We ran PET-MAD-S 1.6 (machine-learned potential) on rhombohedral ordered Sc0.5In0.5N [R-3m, rhombohedral] (+3% strain applied along the [0001] axis) and found that its cell volume per atom is 12.1 Å³ per atom.
We ran PBE on orthorhombic Ta2WZrSi4 [Pmm2, orthorhombic] and found that its enthalpy of formation is -0.24 eV atom⁻¹.
When orthorhombic ordered Sn0.5Ge0.5O2 [Pmn2_1, orthorhombic] (-2.4% biaxial strain in (001), no Poisson relaxation) is calculated with PBE, the avg. in-plane stress (+ = tension) is -12.18 GPa.
When monoclinic ordered YTa0.5Nb0.5O4 [P2, monoclinic] (external pressure of 12 GPa) is calculated with r2SCAN (remark: doubtful: the k-points may have missed a band edge, or a crossing of bands), the conduction-band effective mass is 3.76 m_0.
In experiments on Ga2O3 (R-3c), the smallest direct gap is 5.3 eV (α (corundum)). We ran PBEsol on α-gallium(III) oxide [R-3c, rhombohedral] and found that its calculated minimum direct energy gap is 2.424 eV.
When monoclinic ordered Mg0.25Cd0.5Zn0.25Te [Pm, monoclinic] is calculated with PBEsol (remark: doubtful), the ε_∞ (isotropic average) is 8.377 and the directionally averaged long-wavelength refractive index is 2.894.
In the lab, unstrained ZrO2 (phase not stated) shows a static permittivity of 25. We ran PBEsol on anatase-type ZrO2 [I41/amd] (+1.5% uniaxial strain along [001]) and found that its static dielectric constant κ is 15.3.
Measurements on unstrained InN (P63mc) find a volume of 15.39 Å³/atom (diffraction). We ran GFN1-xTB (tight binding) on hexagonal indium nitride (+3% biaxial strain parallel to (10-10)) and found that its cell volume per atom is 18.0 Å³ per atom.
Experimentally, CdTe (F-43m) has a band gap of 1.56 eV (0 K). We ran GLLB-SC on cubic cadmium telluride and found that its calculated minimum direct energy gap is 1.333 eV.
Experiment gives unstrained CoFe (Pm-3m) a volume of 11.66 Å³/atom (diffraction). We ran PET-OMat-S (machine-learned potential) on orthorhombic CoFe [Cmmm, orthorhombic] (-0.5% strain applied along the [001] axis) and found that its cell volume per atom is 11.4 Å³ per atom.
When β-Zr2N2S is calculated with PBE, the ε_∞ (isotropic average) is 9.560 and the directionally averaged long-wavelength refractive index is 3.092.
When orthorhombic PtPdSi2 [Pmn2_1, orthorhombic] (shear strain of +2.25% between the [001] and [100] directions) is calculated with PBEsol, the ⟨d_NN⟩ is 2.422 Å, the shortest Pt–neighbor distance in the first coordination shell is 2.430 Å and the longest Pt bond length in the first coordination shell is 2.911 Å.